Simulation summary

crystal & symmetry & case & observed & method & result \\
\hline
Sn$_2$Mo$_3$O$_8$ & R3m, rhombohedral & - & - & r2SCAN+rVV10 & energy above competing phases 29 meV/atom \\
antiperovskite Ca3SnO & Pm-3m & - & - & DFT-r2SCAN & net magnetic moment 0.00 μB per atom \\
Cs$_3$CdBr$_5$ & I4/mcm, tetragonal & - & volume = 40.29 Å³/atom (diffraction) & r2SCAN+rVV10 & volume 39.0 Å³ per atom \\
K2Sr2Mo3O12 & P1 & no spin & - & DFT-r2SCAN & volume 18.8 Å³ per atom \\
Bi$_2$HgO$_2$Se$_2$ & C2/m, monoclinic & - & - & HSE06+D3 & net magnetic moment 0.00 μB per atom \\
chalcopyrite AgFeSe2 & I-42d & - & - & DFT-HSE06 & net magnetic moment 0.00 μB per atom \\
NaZnAs & P4/nmm, tetragonal & - & - & Slack's formula on r2SCAN+rVV10's elastic constants & lattice thermal conductivity at 300 K by Slack's formula 5.0 W/(m K) \\
K$_2$PdBr$_2$F$_2$ & Cmmm, orthorhombic & - & - & DD-r2SCANH with spin-orbit coupling & theoretical band gap 3.64 eV \\
RbCaBr$_3$ & Pnma, orthorhombic & - & - & DFT-r2SCAN & net magnetic moment 0.00 μB per atom \\
MnNbSbO$_6$ & P4$_2$nm, tetragonal & - & - & r2SCAN+U & lead of parallel spins over the best other order -3 meV per magnetic atom \\
GdAgIn & P$\bar{6}$2m, hexagonal & - & - & DFT-r2SCAN & bulk modulus 75 GPa \\
MnPa2O6 & C2/c & - & - & DFT-r2SCAN & theoretical least direct gap 1.35 eV \\
Rb$_2$InBr$_5$ & Cmcm, orthorhombic & - & - & DFT-HSE06 & theoretical band gap 3.34 eV \\
Sr$_3$CaCu & R$\bar{3}$m, rhombohedral & - & - & DFT-r2SCAN & volume 44.1 Å³ per atom \\
Ga$_2$SbAs & I$\bar{4}$2d, tetragonal & - & - & r2SCANh & formation energy -0.35 eV per atom \\
BaBiCuTe3 & Cmcm & - & - & r2SCAN+rVV10 & density 6.95 g/cm³; energy above competing phases 20 meV/atom; cohesive energy 3.55 eV/atom \\